Computed values

[GGA-PBEsol] cubic CoMoSi in F-43m, cubic, (001)-plane biaxial strain: -2%: mass per unit volume = 7.492 g/cc, average distance from each atom to its closest neighbor = 2.362 Å, minimum first-shell distance around Co = 2.362 Å, maximum distance from Co to its first-shell neighbors = 2.362 Å, strain along the (001) plane normal = 2.065 %
[GGA-PBEsol] monoclinic VP2 in C2/m, monoclinic: mass per unit volume = 4.714 g/cc, average distance from each atom to its closest neighbor = 2.355 Å, lattice constant a = 8.380 Å, unit-cell edge length b = 3.064 Å, unit cell dimension c = 7.095 Å, β (conventional cell) = 119.2 deg; vs expt.: density = 4.557 g/cm³ (X-ray), a = 8.463, b = 3.105, c = 7.169 Å (Rietveld refinement of powder XRD, on the paper's own axes)
[DFT-LDA] cubic BiSb in Fm-3m, cubic: mass per unit volume = 8.948 g/cc, average distance from each atom to its closest neighbor = 3.131 Å, lattice constant a = 6.262 Å, minimum pair distance r_min around Bi sites = 3.131 Å; vs expt.: BiSb (R-3m): density = 8.392 g/cm³ (284.15 K, specific gravity of Bi-Sb alloy)
[GGA-PBE] tetragonal TiZrBa2O6 in P4/mmm, tetragonal: mass per unit volume = 5.986 g/cc, average distance from each atom to its closest neighbor = 2.206 Å, lattice constant a = 5.830 Å, unit cell dimension c = 4.160 Å, mean distance between the Ba site and its first-shell neighbors = 2.917 Å
[GGA-PBEsol] tetragonal CeAsO4 in I4_1/a, tetragonal: mass per unit volume = 6.073 g/cc, average distance from each atom to its closest neighbor = 1.847 Å, lattice constant a = 5.154 Å, unit cell dimension c = 11.49 Å, mean bond length between the Ce site and its 8 nearest neighbours = 2.450 Å; vs expt.: a = 5.146 Å (powder X-ray diffraction)
[GGA-PBEsol] orthorhombic ordered Ta0.25Nb0.75C in Pmmm, orthorhombic: mass per unit volume = 9.583 g/cc, average distance from each atom to its closest neighbor = 2.216 Å, lattice constant a = 3.146 Å, unit-cell edge length b = 4.446 Å, unit cell dimension c = 6.290 Å, mean bond length between the C site and its 6 nearest neighbours = 2.224 Å
[GGA-PBE] cubic ordered InSb0.25As0.75 in P-43m, cubic (remark: doubtful): mass per unit volume = 5.389 g/cc
[GGA-PBEsol] orthorhombic MoSb2 in Pnnm, orthorhombic: mass per unit volume = 8.240 g/cc, average distance from each atom to its closest neighbor = 2.692 Å, lattice constant a = 6.306 Å, unit-cell edge length b = 6.852 Å, unit cell dimension c = 3.167 Å, mean bond length between the Mo site and its 6 nearest neighbours = 2.708 Å
[GGA-PBEsol] orthorhombic MnMgSeTe in Pmm2, orthorhombic (remark: not the ground state): mass per unit volume = 4.185 g/cc, average distance from each atom to its closest neighbor = 2.585 Å, lattice constant a = 4.325 Å, unit-cell edge length b = 4.344 Å, unit cell dimension c = 6.037 Å, mean bond length between the Mn site and its 4 nearest neighbours = 2.611 Å
[r²SCAN] hexagonal Zn4As2Se in P-6m2, hexagonal: mass per unit volume = 4.884 g/cc, average distance from each atom to its closest neighbor = 2.376 Å, lattice constant a = 4.184 Å, unit cell dimension c = 11.00 Å, mean distance between the Zn site and its first-shell neighbors = 2.487 Å
[GGA-PBE] rhombohedral Ti2Ni2As3F3 in R3, rhombohedral: mass per unit volume = 4.191 g/cc, average distance from each atom to its closest neighbor = 2.133 Å, lattice constant a = 5.736 Å, unit cell dimension c = 20.64 Å, mean bond length between the As site and its 4 nearest neighbours = 2.442 Å
[GGA-PBE] cubic PtAg3 in Pm-3m, cubic: mass per unit volume = 12.60 g/cc, average distance from each atom to its closest neighbor = 2.891 Å, lattice constant a = 4.089 Å, mean bond length between the Pt site and its 12 nearest neighbours = 2.891 Å